Computed values

Formula; Space group; System; Method; Remark; Result; measured
TiTaNbRu3; Pmm2, orthorhombic; -1.5% biaxial strain in the (001) plane; PET-OMAD-S (machine-learned potential); -; "energy relative to the unstrained cell 3.330 meV/atom; mean in-plane stress, positive in tension -2.740 GPa"; -
ilmenite-type sodium niobate; R-3, rhombohedral; +2% uniaxial strain along [11-20]; HSE06@PBE; -; calculated smallest direct gap 5.923 eV; unstrained NaNbO3 (Pbcm): smallest direct gap 4.45 eV (295 K, spectroscopic ellipsometry)
Co2Si (dicobalt silicide); Pnma, orthorhombic; -; GGA-PBEsol; -; "density of states within about 0.4 eV of the Fermi level 0.969 states/eV per atom; spin polarisation near the Fermi level -4.51 %; largest spin moment on one atom 0.275 μB"; -
TiTaWVC2; Pm, monoclinic; +0.75% uniaxial strain along [100]; r²SCAN; -; volume 12.5 Å³/atom; -
NbPtS2Se2; P3m1, trigonal; -; r2SCAN+D3(BJ); without LO-TO splitting; highest zone-center phonon 360 cm-1; -
Ga3As2Sb; I-4m2, tetragonal; on the lattice of Al3As2Sb; PET-OMAD-S (machine-learned potential); -; "shear modulus (Hill average) 33.59 GPa; Young's modulus (Hill average) 83.53 GPa; elastic constant C11 105.1 GPa; elastic constant C12 19.92 GPa; elastic constant C13 39.00 GPa; elastic constant C33 81.96 GPa"; -
HfTiO4; Pmmm; +0.75% uniaxial strain along [010]; r²SCAN; -; volume 11.5 Å³/atom; -
NiAs-type manganese telluride; -; no spin; r²SCAN; -; density of states within about 0.4 eV of the Fermi level 0.919 states/eV per atom; -
Ta3WSi4C8; I-4m2, tetragonal; -; GGA-PBE; -; density of states within about 0.4 eV of the Fermi level 0.535 states/eV per atom; -
PdNi3Ge4; Pm, monoclinic; +3% uniaxial strain along [010], other dimensions held; GGA-PBE; -; "mean distance to the nearest neighbour 2.411 Å; shortest distance from Ni to its first shell of neighbours 2.348 Å; longest distance from Ni to its first shell of neighbours 2.938 Å"; -
SnGe2Si3N8; C2, monoclinic; -; GGA-PBEsol; -; bulk modulus 211 GPa; -
HfTiTaN3; P-3m1, trigonal; -; LDA; -; density of states within about 0.4 eV of the Fermi level 0.397 states/eV per atom; -
Zn2SeTe; P-4m2; -; GGA-PBE; -; volume 26.8 Å³/atom; -
hexagonal delafossite copper scandium oxide; -; -2% biaxial strain in the (0001) plane; GGA-PBEsol; doubtful; strain normal to the (0001) plane 1.133 %; -
PdO; P63mc; -; r²SCAN; -; "density 8.257 g/cm³; mean distance to the nearest neighbour 1.956 Å; lattice constant a 2.940 Å; lattice constant c 6.578 Å; shortest distance from Pd to another atom 1.956 Å"; PdO (tetragonal, P42/mmc): density 8.3 g/cm³ (298 K)
Ni4P3S5; R3; -; GGA-PBEsol; -; density of states within about 0.4 eV of the Fermi level 0.542 states/eV per atom; -
SnHgSe2; -; 2D sheet; GGA-PBEsol; -; density of states within about 0.2 eV of the Fermi level 0.389 states/eV per atom; -
PbSiCSn; R3m, rhombohedral; -; r2SCAN+rVV10; -; "density of states within about 0.2 eV of the Fermi level 0.338 states/eV per atom; mean Fermi velocity 8.548 10⁵ m/s"; -
ordered Ge0.75Si0.25; R-3m, rhombohedral; +1.5% biaxial strain in the (0001) plane; GFN1-xTB (tight binding); -; lowest optical phonon at the zone centre (negative if imaginary) 46.60 cm⁻¹; -
Sb2O3 (antimony trioxide); -; 2D sheet; GGA-PBEsol; -; electron affinity 2.22 eV; -
CdHgZn2S4; P3m1, trigonal; -; GGA-PBE; -; elastic Debye temperature 241.5 K; -
LiTaO3 (lithium tantalate); R-3c, rhombohedral; -2.25% uniaxial strain along [1-100], other dimensions held; GGA-PBEsol; -; "mean distance to the nearest neighbour 1.931 Å; shortest distance from O to its first shell of neighbours 1.920 Å; longest distance from O to its first shell of neighbours 1.980 Å"; -
Co2ZrSi2; I4/mmm, tetragonal; -; RPBE; -; volume 13.7 Å³/atom; -
InSe (indium monoselenide); -; 2D sheet; GGA-PBEsol; -; formation energy -0.46 eV/atom; -
ordered MnS0.5Te0.5; P-6m2, hexagonal; -; LDA; doubtful; density of states within about 0.2 eV of the Fermi level 0.240 states/eV per atom; -
ZrTiSe2Te2; -; sheet, +0.75% biaxial strain in its plane; GGA-PBE; without LO-TO splitting; highest zone-center phonon 266 cm-1; -
ordered In0.4Ga0.6As; R3m, rhombohedral; on the lattice of In2Ga3P5; GGA-PBEsol; without LO-TO splitting; highest zone-center phonon 299 cm-1; unstrained In0.4Ga0.6As (alloy, F-43m): highest zone-centre phonon 260 cm⁻¹ (far-infrared reflectivity)
CdAl2SnO6; P-3m1, trigonal; -; LDA; -; lowest optical phonon at the zone centre (negative if imaginary) 69.51 cm⁻¹; -
matlockite-type SrFBr; -; -; HSE; -; calculated smallest direct gap 6.287 eV; -
ordered Sn0.125Ge0.625Si0.25; P3m1, trigonal; -1.5% uniaxial strain along [0001], other dimensions held; r2SCAN+D3(BJ); -; "density of states within about 0.2 eV of the Fermi level 0.056 states/eV per atom; energy relative to the unstrained cell 2.909 meV/atom; uniaxial stress, positive in tension -2.681 GPa"; -
TaNb2VO10; Pm, monoclinic; at 1.5 GPa; r²SCAN; -; hole mass (harmonic mean over directions) 2.204 m_e; -
ZrNb2MoN4; Cm; +3% biaxial strain in the (100) plane; r²SCAN; -; "longest distance from Zr to its first shell of neighbours 2.338 Å; strain normal to the (100) plane -1.602 %"; -